GGA-PBE predicts that hexagonal K<sub>3</sub>Bi (P6<sub>3</sub>/mmc, no. 194) has an atomic volume of 46.7 Å³/atom. When K3Bi (P63/mmc) is measured, the volume is 45.17 Å³/atom (diffraction).
PET-OMat-S (machine-learned potential) predicts that ZrMn<sub>6</sub>Al<sub>3</sub>As<sub>3</sub> (P-6m2, no. 187) (remark: without LO-TO splitting) has a highest phonon wavenumber at q = 0 (without LO–TO splitting) of 414 cm-1.
GGA-PBEsol predicts that TiVO4 (P-421m) (+3% uniaxial strain along [110], other dimensions held) has a magnetic moment of 0.17 μB/atom.
GGA-PBEsol predicts that Ti<sub>12</sub>In<sub>2</sub>TlSn (P-6m2, no. 187) (uniaxial strain ε = +0.75% along [0001]) has an atomic volume of 17.5 Å³/atom.